First-principles data

HSE predicts that In16PoS15Se8 [Cm] has a lattice constant a of 14.94 Å, a lattice parameter b of 14.95 Å and a lattice constant c of 13.66 Å.
AM05 predicts that the (100) facet of Co2PtNi3Al6 [P2/m] (6.1 Å film) has a maximum local spin moment of 0.001 Bohr magnetons.
HSE predicts that In8Se [I4/mmm] (remark: doubtful: it includes the strain energy of another functional's geometry) has a formation enthalpy of -0.04 eV/atom.
HSE predicts that the (11-20) surface of BaZnGa [P63/mmc] (10.9 Å film) has a theoretical VBM–CBM gap of 0.00 eV.
PET-OMat-S+D3(BJ) (machine-learned potential) gives MgHfNi2Bi2 [I-42d] a cell volume per atom of 19.5 Å³/atom.
GGA-PBEsol predicts that ScTi3Co2Ni6 [Cm] has a formation enthalpy of -0.40 eV/atom.
HSE predicts that the point defect Au_Ni in Ir2CoNiAl4 [P4/mmm] (1 in 4) (remark: doubtful) has a substitution energy of 1.01 eV.
r²SCAN predicts that CaYSn2 [P4/mmm] has a lattice constant a of 3.511 Å and a lattice constant c of 8.857 Å.
HSE predicts that the point defect Ir_Co in Ti4Co [I4/m] (1 in 5) has a substitution energy of -2.31 eV.
r2SCAN+rVV10 gives Y4HfZr2O12 [P-1] (remark: doubtful: it includes the strain energy of another functional's geometry) a formation enthalpy of -3.99 eV/atom.
SevenNet-0 (machine-learned potential) predicts that Hf2MnIr2PtAl2 [P-4m2] has a cell volume per atom of 15.7 Å³/atom.
TPSS gives the point defect Ti_Sn in yuanjiangite (AuSn) (25% Ti) a density of states within about 0.4 eV of the Fermi energy of 0.596 states/eV per atom.
r²SCAN predicts that the point defect Cu_Pt× in PtCu2Al [I-4m2] (32-atom cell, from the pure elements) has a formation energy E_f of 1.35 eV.
r²SCAN predicts that the (001) facet of NiCr2S4 [C2/m] (5.1 Å film) (remark: doubtful) has a net magnetic moment μ of 0.57 Bohr magnetons per atom.
r²SCAN gives Li4Ta7Nb5O32 [P1] a crystallographic density D_x of 6.862 g/cm^3, a mean nearest-neighbour (NN) spacing of 1.904 Å, a lattice constant a of 5.037 Å, a lattice parameter b of 7.474 Å, a lattice constant c of 14.89 Å and a mean Nb–neighbor distance (5 nearest neighbors) of 1.959 Å.
GGA-PBEsol gives the (001) facet of YNiIn2 [Cmcm] (14.5 Å film) a density of states within about 0.2 eV of the Fermi energy of 0.702 states/eV per atom.
HSE gives the point defect Si_B in BaBOF3 [P21/c] (1 in 8) a lattice constant a of 4.757 Å, a lattice parameter b of 15.71 Å, a lattice constant c of 4.447 Å, an average distance from the impurity site to the 4 nearest atoms of 1.677 Å and a change in cell volume per atom of 3.353 %.
HSE predicts that the (110) facet of KCuH2 [C2/m] (8.3 Å film) has a theoretical VBM–CBM gap of 2.75 eV.
HSE predicts that a (110) surface slab of MnFe2PdNi2 (about 7 Å thick, with Pt for the outermost Mn) has a density of states within about 0.2 eV of the Fermi energy of 0.235 states/eV per atom, a spin polarisation in the vicinity of the Fermi level of -13.13 % and a maximum local spin moment of 4.139 Bohr magnetons.
GGA-PBEsol predicts that the point defect Cl_S in Pb3SSe2 [C2/c] (1 in 6) (remark: doubtful) has a substitution energy of -0.41 eV.
HSE gives the point defect Re_V in tetragonal scheelite BiVO4 [I41/a] (1 in 4) (remark: doubtful: it includes the strain energy of another functional's geometry) a substitution energy of 4.79 eV.
r²SCAN gives the point defect V_Ni× (site 4 of 4) in Cr2Ni9Sn [P4/mmm] (48-atom cell) a density of states within about 0.4 eV of the Fermi energy of 1.055 states/eV per atom, a spin polarisation in the vicinity of the Fermi level of 54.19 %, a total spin moment m_s of the cell of 17.21 Bohr magnetons and a maximum local spin moment of 2.825 Bohr magnetons.
r²SCAN gives the (110) facet of K2Li2SnTe4 [Fmm2] (17.3 Å film) a CBM depth below vacuum of 4.17 eV.
r²SCAN predicts that PbO2 [Pnma] has a formation enthalpy of -0.90 eV/atom. Experimentally, PbO2 (tetragonal, P42/mnm) has a formation enthalpy of -277 kJ/mol.
r²SCAN gives the (110) surface of LaSO [Cmce] (8.0 Å film) a CBM depth below vacuum of 1.61 eV.
r²SCAN gives Ru2CoNi3Al6 [P3m1] a lattice constant a of 4.101 Å and a lattice constant c of 10.07 Å.
r²SCAN gives Li substituting for Mg (14-fold site) in BaMg6Sn2 [P4/mmm] (1 in 24) a substitution energy of -0.25 eV.
EAM (force field) predicts that AgCu8 [R-3] has a G_Hill of 44.31 GPa, a modulus of elasticity (Hill average) of 120.5 GPa, an elastic modulus C11 of 218.3 GPa, an elastic modulus C12 of 112.9 GPa, an elastic modulus C13 of 95.79 GPa and an elastic modulus C33 of 238.8 GPa.
HSE predicts that RbSn2Br5 [I4/mcm] has a theoretical VBM–CBM gap of 3.16 eV. When it is measured, the optical gap is 3.2 eV (powder, optical spectroscopy).
GGA-PBEsol gives the point defect V_Sc× in Sc3Ru2IrAl3 [P-62m] (27-atom cell) a density of states within about 0.4 eV of the Fermi energy of 0.599 states/eV per atom.
HSE gives the point defect V_S× (site 3 of 6) in Zn7S6Se [R3m] (42-atom cell) a theoretical widest gap in the density of states around E_F of 2.507 eV and a theoretical occupied-unoccupied gap of 2.507 eV.
LDA gives the point defect Al_La× in LaRuPd2Al4 [R-3m] (32-atom cell, from the pure elements) (remark: doubtful: it includes the strain energy of another functional's geometry) a formation energy E_f of 3.08 eV.